* SiGe4C3 (I-42m), +3% biaxial strain in the (100) plane: r2SCAN meta-GGA V/N 15 Å3/atom
* ordered Cd0.5Zn0.5O (P3m1): HSE06 hybrid DFT calculated direct band gap 1.290 eV
* ordered Mg0.5Hg0.5Se (Cc): HSEsol calculated band gap 1.4 eV
* Heusler MnCo2Si (Fm-3m), -2.4% biaxial strain in the (001) plane: DFT-LDA V/N 10 Å3/atom; vs lab value: unstrained MnCo2Si (Fm-3m): volume 11.09 Å³/atom (diffraction)